When rhombohedral MoS$_2$ (molybdenum disulfide) (#160) is calculated with PBE, the average volume per atom is 22 A^3/atom. As measured, MoS2 (P63/mmc) has a volume of 17.73 Å³/atom (diffraction).

We ran PBE on monoclinic Ag$_2$Mn$_3$O$_8$ (#12) and found that its average volume per atom is 12 A^3/atom.

We ran r²SCAN on Lu3Ir7B2 (I4/mmm) and found that its average volume per atom is 16 A^3/atom.

When tetragonal Ta$_5$W$_4$Os$_9$Rh$_2$ (#87) is calculated with PBE, the average volume per atom is 16 A^3/atom.

When Ta3NbS2 (P4mm) is calculated with r2SCAN+rVV10, the average volume per atom is 17 A^3/atom.

When RbCdBr3 (Pnma) is calculated with HSEsol, the average volume per atom is 31 A^3/atom.

We ran r²SCAN on rhombohedral VSiC$_2$ (#166) and found that its average volume per atom is 9 A^3/atom.

We ran r2SCAN+rVV10 on Ga8B9N9Se8 (R-3m) and found that its average volume per atom is 16 A^3/atom.